We ran Stillinger-Weber (force field) on CdZn2SeTe2 (space group I-4m2, #119) and found that its V/N is 28.1 Å^3/atom. When intermetallic HfNbPt14 (space group Cmmm, #65) is calculated with r²SCAN, the V/N is 15.6 Å^3/atom. When intermetallic Ta5V4Mo (space group Cm, #8) is calculated with r²SCAN, the V/N is 15.9 Å^3/atom. We ran PET-MAD-S 1.6 (machine-learned potential) on potassium sodium gallium telluride (KNa2Ga3Te6) (space group C2/m, #12) and found that its V/N is 28.9 Å^3/atom. We ran r²SCAN on strontium molybdenum sulfide (SrMo2S6) (space group C2/m, #12) and found that its V/N is 23.7 Å^3/atom. When intermetallic Sr2ZnAl3 (space group Cm, #8) is calculated with PBEsol, the V/N is 23.9 Å^3/atom. When intermetallic YScRhPd (space group Imm2, #44) is calculated with BEEF-vdW, the V/N is 19.5 Å^3/atom. When rutile SnO2 is calculated with SevenNet-l3i5 (machine-learned potential), the V/N is 12.6 Å^3/atom. In the lab, it shows a volume of 11.97 Å³/atom (diffraction).